| Compound | Symmetry | Case | Functional | Remark | Result | lab value |
|---|---|---|---|---|---|---|
| CdBiS2Br | C2/m | - | r2SCAN | - | lattice parameter a 13.08 Å; cell length b 4.032 Å; lattice parameter c 9.653 Å | a = 12.977 Å (293.15 K, X-ray diffraction, on the paper's own axes) |
| ZnPbTe2 | No. 186 | sheet, 1 layer | LDA | - | energy of cleavage 0.19 J m-2 | - |
| Zr2Hf2N3 | No. 160 | neutral N vacancy (next to 3 Hf and 3 Zr), 28-atom cell, from the pure elements | rSCAN | doubtful: it includes the strain energy of another functional's geometry | formation energy 3.69 eV | - |
| ordered Ga0.25Al0.75N | No. 8 | - | MACE-MPA-0 (machine-learned potential) | - | mean atomic volume 10.9 Å3/atom | - |
| NiAs-type CrSb | No. 194 | (11-20) face, 6.0 Å film | PET-OMat-S (machine-learned potential) | - | surface energy 1.09 J m-2 | - |
| BiLiO3 | No. 167 | - | PBEsol | - | mean atomic volume 11.9 Å3/atom | - |
| InS | R3m | sheet, 1 layer | LAK | - | electron affinity (EA) 4.19 eV | - |
| SiO2 | No. 141 | (100) face, 5.3 Å film | HSE06@PBE | - | electron affinity (EA) 2.16 eV | SiO2 (phase not stated): electron affinity = 0.9 eV |